r2SCAN+rVV10 gives CsPdGa2 (R-3m) a magnetic moment of 0.00 μB/atom.
r2SCAN gives Y2ZnF8 (P21/c) a magnetic moment of 0.00 μB/atom.
r2SCAN gives BaAlSi (P63/mmc) a magnetic moment of 0.00 μB/atom.
r2SCAN predicts that LiHfCu4 (F-43m) has a magnetic moment of 0.00 μB/atom.
r2SCAN+rVV10 predicts that La2HfTe4Se (Pnma) has a magnetic moment of 0.00 μB/atom.
r2SCAN+U gives Zn11Ni9Al2O22(OH)2 (C2/m) a magnetic moment of 0.00 μB/atom.
r2SCAN predicts that Mn3Pd5CuPb (C2/m) has a magnetic moment of 0.00 μB/atom.
r2SCAN predicts that LiCa3ErO5 (C2) (remark: 4f moments left out) has a magnetic moment of 0.00 μB/atom.
r2SCAN predicts that LuPa3N4 (R-3m) has a magnetic moment of 0.00 μB/atom.
In the lab, FeB (beta-FeB type, Pnma) shows a saturation moment per atom of 0.55 μB (4 K, magnetometry). r2SCAN gives FeB (Cmcm) a magnetic moment of 0.96 μB/atom.
r2SCAN+rVV10 gives aluminium oxide hydroxide (R3m) a magnetic moment of 0.00 μB/atom.
r2SCAN+rVV10 gives Ba3SrZrW3O6N6 (Cc) a magnetic moment of 0.00 μB/atom.
r2SCAN gives SmAl4C3N (P-3m1) (remark: 4f moments left out) a magnetic moment of 0.00 μB/atom.
HSEsol gives Ca36RhN11Te18 (P321) a magnetic moment of 0.00 μB/atom.
r2SCAN+U+rVV10 gives CuAl3Si2O9 (Cm) a magnetic moment of 0.00 μB/atom.
r2SCAN predicts that PtZnSn (F-43m) has a magnetic moment of 0.00 μB/atom.